anatase titanium dioxide in I4_1/amd, #141 by r2SCAN → volume 11.4 Å³ per atom [lab value: volume 12.01 Å³/atom (diffraction)]
IrPt2Ag in Pmmm by r2SCAN → volume 15.4 Å³ per atom
Al3As2Sb in P6_3mc, #186 by HISS → theoretical smallest direct gap 1.732 eV
In2AlMgSr2 in P1, #1 by r2SCAN → density of states within about 0.4 eV of the Fermi level 0.394 states/eV per atom
RhIr2Al4 in R-3m by r2SCAN → resistivity from phonons at 300 K (in the basal plane) 10.86 μΩ cm, resistivity from phonons at 300 K (along c) 22.99 μΩ cm, electron-phonon coupling constant λ 0.412, electrons' mean free path at 300 K 10.03 nm
Ca3Hf2ZrO9 in Cmmm by HSE06 → theoretical smallest direct gap 5.528 eV
AgScSe2 in P3m1, #156 by PET-OMat-S (machine-learned potential) (remark: without LO-TO splitting) → top optical phonon 252 cm⁻¹
InScCs2Br6 in R-3, #148 by r2SCAN (remark: doubtful) → mean electron mass 1.28 electron masses
SrCO3 (strontium carbonate) in Imm2, #44 by BEEF-vdW → lowest optical phonon at the zone centre (negative if imaginary) 106.5 cm⁻¹
ScHfN2 in P4/mmm by PBEsol → resistivity from phonons at 300 K (in the basal plane) 9.180 μΩ cm, resistivity from phonons at 300 K (along c) 8.865 μΩ cm, electron-phonon coupling constant λ 0.381, electrons' mean free path at 300 K 11.96 nm
AlGaSc3N5 in I4mm, #107 by r2SCAN → mean electron mass 0.28 electron masses
YHBrI in P6_3mc, #186, +1% [0001] uniaxial strain by rVV10 → energy relative to the unstrained cell 0.253 meV/atom, uniaxial stress, positive in tension 0.328 GPa
AlGa2ZnBa in I-4m2, #119 by r2SCAN+rVV10 → energy of formation -0.44 eV per atom
AlSc6N7 in I4/mmm, #139 by HSE06 → density 4.281 g/cm³, mean distance to the nearest neighbour 2.159 Å, lattice constant a 3.147 Å, lattice constant c 30.91 Å, mean distance from the Al site to its 6 nearest neighbours 2.168 Å
TaTi5 in P-62m, #189 by PET-OMAD-S (machine-learned potential) (remark: doubtful: the cell is unstable against strain in DFT) → shear modulus (Hill average) 53.73 GPa, Young's modulus (Hill average) 140.7 GPa, elastic constant C11 199.8 GPa, elastic constant C12 81.00 GPa, elastic constant C13 81.81 GPa, elastic constant C33 218.2 GPa
La2C2P4ClF in Pm, #6 by PBEsol → energy of formation -0.76 eV per atom
Heusler GaMnCo2 in Fm-3m, #225, +2% equibiaxial strain in (111) by PET-OMat-S (machine-learned potential) (remark: without LO-TO splitting) → top optical phonon 262 cm⁻¹ [lab value: GaMnCo2 (Fm-3m): highest zone-centre phonon 260 cm⁻¹ (film, room-temperature infrared reflectance and transmittance)]
SnNi4Y in Cmmm, #65 by HSE06 → elastic Debye temperature 371.4 K
Lu2O3 (lutetium oxide) in Pbcn, #60 by PBEsol → lowest optical phonon at the zone centre (negative if imaginary) 71.96 cm⁻¹, mean electronic relative permittivity 4.509, long-wavelength refractive index (mean over directions) 2.123 [lab value: Lu2O3 (Ia-3): electronic permittivity 4, refractive index 1.9349 (single crystal, at 589.3 nm, small-prism refractometry)]
Al3Cu2NiHfY2 in Amm2, #38 by PBEsol (remark: without LO-TO splitting) → top optical phonon 315 cm⁻¹
GaZnAu2La in I-4m2, #119 by LDA → density of states within about 0.2 eV of the Fermi level 0.645 states/eV per atom
PtPdRu2O8 in Immm, #71 by MS0 → volume 10.7 Å³ per atom
Zn2MgSrH4F4 in Cmmm, #65 by r2SCAN → energy of formation -1.67 eV per atom
3C-SiC in F-43m by AFQMC → cohesive energy 6.467 eV/atom [lab value: cohesive energy 300 kcal/mol (β)]
SnTiS2Te2 in C2, #5 by HSE06 → theoretical band gap 1.80 eV
Sc2In2C in R-3m by r2SCAN → energy of formation -0.58 eV per atom
Cd3BeSeTe3 in P3m1, #156 by HSE06 → theoretical smallest direct gap 1.434 eV
GaIn2ScN4 in R3m, #160 by r2SCAN → volume 11.6 Å³ per atom
Al3InN3P in Pm, #6 by PET-OMAD-S (machine-learned potential) → shear modulus (Hill average) 61.82 GPa, Young's modulus (Hill average) 161.0 GPa, Poisson's ratio (Hill average) 0.302, Vickers hardness (empirical estimate) 9.334 GPa, longitudinal speed of sound in a polycrystal 7.323 km/s, transverse speed of sound in a polycrystal 3.899 km/s
NbNi2Al3 in P4/mmm by PET-OMat-S (machine-learned potential) → lowest optical phonon at the zone centre (negative if imaginary) 123.7 cm⁻¹
ZnYCsSe3 in Cmcm, #63, using the CsYCdSe3 cell parameters by vdW-DF-cx → theoretical smallest direct gap 2.126 eV [lab value: unstrained ZnYCsSe3 (Cmcm): band gap 2.29 eV ((001) face, optical)]
W3Hf2Ta in P4/mmm, #123, using the TaNb2W3 cell parameters by TPSS → density of states within about 0.2 eV of the Fermi level 1.206 states/eV per atom